DFT results

C<sub>2</sub>GeSi (100) surface [P-4m2, #115] / r²SCAN+rVV10 / surface energy γ: 3.2 J/m2
BeLi<sub>2</sub>O<sub>4</sub>Si [P2<sub>1</sub>/c, #14] / r2SCAN / enthalpy of formation: -2.8 eV atom⁻¹
BiMgSe<sub>2</sub> [R-3m, #166] / r²SCAN+rVV10, from the Fermi surface / average plasma frequency ω<sub>p</sub>: 4.60 eV
N<sub>2</sub>O<sub>6</sub>Zn [R-3, #148] / HSE06+D3 / calculated minimum direct band gap: 5.25 eV / ρ: 3.07 g cm⁻³ / energy above the convex hull of competing phases: 20 meV per atom
AgF<sub>4</sub>Li [C2/c, #15], wavelength: 193 / HSE06 with independent particles / α<sub>HSE06</sub>(193 nm): 96.43 per μm / electronic contribution to the relative permittivity from HSE06 bands at the independent-particle level: 2.97 / constringence from HSE06 hybrid-functional bands: 16.9
Cr12O17S [P2/c] / r²SCAN+U / shear modulus of elasticity: 112 GPa / Young's modulus: 285 GPa
LiBe₂NOF₆ [P3₁21, trigonal], (011̄2) surface plane / r²SCAN+D3 / surface energy γ: 0.4 J/m2
AlBe<sub>2</sub>NbO<sub>6</sub> [R-3, #148], temperature: 600 / r2SCAN / phonon thermal conductivity κ<sub>ph</sub> in the direction where it is highest, from the Boltzmann equation with r2SCAN at 600 K: 7.45 W m⁻¹ K⁻¹ / isotopically pure average lattice thermal conductivity at 600 K (r2SCAN, BTE): 7.03 W m⁻¹ K⁻¹ / 4-phonon to total scattering rate ratio for heat-carrying modes (phonon BTE, r2SCAN, 600 K): 7.0 % / mean free path above which phonons carry half of the heat at 600 K (Boltzmann transport, r²SCAN): 16.5 nm / κ<sub>lat</sub> along the a axis at 600 K from the phonon Boltzmann equation in r2SCAN: 7.45 W m⁻¹ K⁻¹ / b-axis lattice thermal conductivity at 600 K from the Boltzmann transport equation with r2SCAN: 7.45 W m⁻¹ K⁻¹
Au<sub>3</sub>InPd<sub>4</sub> [I4/mmm, #139] / r2SCAN / phonon-limited resistivity at 300 K along the most conductive direction (r2SCAN): 3.82 μΩ-cm / maximum-to-minimum directional resistivity ratio from the r²SCAN functional: 1.54 / ρ<sub>ph</sub>(77 K) from Ziman's formula with r2SCAN: 0.98 μΩ-cm / temperature coefficient of resistivity (TCR) due to electron-phonon scattering at 300 K, calculated with r2SCAN: 0.348 % per K / electron momentum relaxation time at 300 K (Drude model): 38.3 fs / Drude plasma frequency calculated with r2SCAN: 5.07 eV
BiSe<sub>6</sub>TlZr<sub>2</sub> [R-3, #148] / r2SCAN / incompressibility: 24 GPa
Ru<sub>2</sub>SbSc [Fm-3m, #225] / r2SCAN / incompressibility: 198 GPa
La<sub>2</sub>MgO<sub>4</sub> [Pbcm, #57] / HSE06 / calculated VBM–CBM gap: 5.1 eV
In<sub>3</sub>MgP<sub>5</sub>Sn [P1, #1], bands: hse06, direction: fastest, kelvin: 300, field: 100, length: 50 / ensemble Monte Carlo (on r²SCAN's valleys corrected by HSE06) / mean electron velocity over the first 50 nm of travel (E = 100 kV/cm): 4.01 10⁷ cm/s / MC-simulated electron mobility μ<sub>n</sub> along the applied field: 2700 cm²/(V s)
NaAl2TaN4 [R-3m] / r2SCAN / calculated VBM–CBM gap: 1.2 eV
Ge<sub>3</sub>Y<sub>2</sub> [Fmmm, #69] / r2SCAN / imaginary part of the interband dielectric function averaged over 800–2500 nm: 21.4 / average 700–1350 nm optical absorption per particle volume for a small spherical nanoparticle in water: 4.8 μm² per μm³ / average 400–700 nm optical absorption per particle volume for a small spherical nanoparticle in water: 11.8 μm² per μm³
AlBe<sub>30</sub>CuSe<sub>32</sub> [P-43m, #215], temperature: 300 / Boltzmann equation in PET-MAD, on a structure that the potential relaxed and DFT didn't / fraction of the scattering of heat-carrying phonons arising from four-phonon (4ph) processes at 300 K in a Boltzmann transport calculation with a machine learning interatomic potential (MLIP): 4.4 % / phonon mean free path at which the normalized cumulative κ<sub>L</sub> reaches 0.5 (BTE with an MLFF, T = 300 K): 278.9 nm / κ<sub>lat</sub> (a axis, 300 K, MLIP-BTE): 31.70 W m⁻¹ K⁻¹ / lattice thermal conductivity along the b axis at 300 K from the Boltzmann transport equation with a machine-learning potential: 31.70 W m⁻¹ K⁻¹ / lattice thermal conductivity along [001] at 300 K obtained by solving the BTE with MLIP force constants: 31.70 W m⁻¹ K⁻¹
Fe2GeS4 [P-42m] / r2SCAN / ρ: 3.62 g cm⁻³ / energy above the convex hull of competing phases: -7 meV per atom / crystal binding energy relative to isolated atoms: 4.07 eV atom⁻¹
Hf<sub>3</sub>OS<sub>5</sub> [P2<sub>1</sub>/m, #11] / r²SCAN+rVV10 / ρ: 6.31 g cm⁻³ / crystal binding energy relative to isolated atoms: 6.37 eV atom⁻¹
ZnGaGeN3 [P21] / HSE06 / calculated VBM–CBM gap: 2.9 eV; vs observed: ZnGaGeN3 (alloy, P63mc): band gap = 3.03 eV (diffuse reflectance)
Li5Ag2CuMg4Ge4Te16 [P1] / r2SCAN / net spin moment: 0.0 μB/atom
AlAs<sub>4</sub>CuGe<sub>2</sub> [I-4, #82] / HSE06 / enthalpy of formation: -0.2 eV atom⁻¹
Pd2Cu11Zn7 [Pmmm], (100) surface / r2SCAN / work function φ: 4.5 eV
O<sub>6</sub>Si<sub>2</sub>Ti [C2/c, #15] / HSE06 / calculated VBM–CBM gap: 5.3 eV
Al<sub>2</sub>FeMn [I4/mmm, #139] / r2SCAN / ρ: 5.11 g cm⁻³ / energy above the convex hull of competing phases: -7 meV per atom / crystal binding energy relative to isolated atoms: 4.06 eV atom⁻¹ / electronic density of states at the Fermi level N(E<sub>F</sub>): 0.47 per eV per atom